First-principles data

Formula  Symmetry  System  Functional  Remark  Highest zone-center phonon frequency [cm⁻¹]  experimental value
L12 TiPt3  Pm-3m  -  PET-OMat-S (machine-learned potential)  without LO-TO splitting  168  -
C2 W1 Zr1  P6̄m2  -  DFT (PBEsol)  without LO-TO splitting  744  -
Cu1 Ru1 Ti2  P4/mmm  -  DFT (PBEsol)  without LO-TO splitting  322  -
Ca1 Cu5  P6/mmm  -  PET-OMAD-S (machine-learned potential)  without LO-TO splitting  261  -
C  Fd3̄m  -  r2SCAN meta-GGA  without LO-TO splitting  1325  highest zone-centre phonon = 1332.3 cm⁻¹ (diamond, Raman)
Ge1 Si1 W1  P4/nmm  -  r2SCAN meta-GGA  without LO-TO splitting  413  -
As1 C1 Na1 O1  R3m  -  SevenNet-0 (machine-learned potential)  doubtful: it relaxed to a cell whose proportions differ from the given one's by over 8%; without LO-TO splitting  2099  -
tetragonal KHF₂  -  P = 8 GPa  DFT (PBEsol)  doubtful; without LO-TO splitting  1947  KHF2 (I4/mcm) at ambient pressure: highest zone-centre phonon = 1450 cm⁻¹ (infrared absorption between 90 and 293 K)
cubic ReO₃  -  -2.25% uniaxial deformation along [110]  PET-OMAD-S (machine-learned potential)  without LO-TO splitting  750  -
CuAu-ordered InGaSb₂  -  -  PET-OMAD-S (machine-learned potential)  without LO-TO splitting  199  -
B2 MgAg  Pm3̄m  P = 5 GPa  PBE+D4  without LO-TO splitting  233  -
Si  -  P = 4.5 GPa  DFT (PBEsol)  without LO-TO splitting  531  Si (diamond, Fd-3m) at ambient pressure: highest zone-centre phonon = 15.56 THz (Raman spectroscopy)
Hg1 Mg1 Se2  R3m  -  DFT (PBE)  without LO-TO splitting  258  -
Al1 Mo3  Immm  -  PET-OMat-S (machine-learned potential)  without LO-TO splitting  351  -
Ti  P6/mmm  -  DFT (PBEsol)  without LO-TO splitting  224  -
B2PSb  R3m  +2% biaxial strain in the (0001) plane  rev-vdW-DF2  without LO-TO splitting  733  -
rhombohedral LaAlO3  R-3c  +0.5% biaxial strain in the (0001) plane  DFT (PBEsol)  without LO-TO splitting  744  -
half-Heusler ScNiSb  F-43m  +1% biaxial strain in the (111) plane  DFT (PBEsol)  without LO-TO splitting  244  -
Al1 Ru1  Pm3̄m  fixed RuSi cell  PET-OMat-S (machine-learned potential)  without LO-TO splitting  350  -
Ag1 C1 N1 O1  R3m  -  DFT (PBEsol)  without LO-TO splitting  2186  -
TiRe  Pm-3m  -  DFT (PBEsol)  without LO-TO splitting  278  -
alpha-Sn  Fd3̄m  -1% uniaxial deformation along [111]  r2SCAN meta-GGA  without LO-TO splitting  190  Sn (diamond cubic (alpha-Sn), Fd-3m): highest zone-centre phonon = 198 cm⁻¹ (film, 300 K, Raman spectroscopy)
Mg1 O2 Zn1  P3m1  +3% uniaxial deformation along [0001]  DFT (PBEsol)  without LO-TO splitting  526  -
In1 Lu3 P1  Pm3̄m  -  PET-OMAD-S (machine-learned potential)  without LO-TO splitting  392  -